Simulation summary

We ran r2SCAN on rock-salt MgSe (-3% (001) biaxial strain) and found that its average volume per atom is 19.5 Å³/atom. When Sn4N in Cmmm is calculated with SCAN+rVV10, the average volume per atom is 22.9 Å³/atom. Experimentally, unstrained Pt (Fm-3m) has a volume of 15.08 Å³/atom (diffraction). We ran SCAN on Pt in Fm-3m (+3% uniaxial strain along [001]) and found that its average volume per atom is 14.9 Å³/atom. When Hg2Mg2Se3Te in P3m1 is calculated with LDA, the average volume per atom is 28.6 Å³/atom.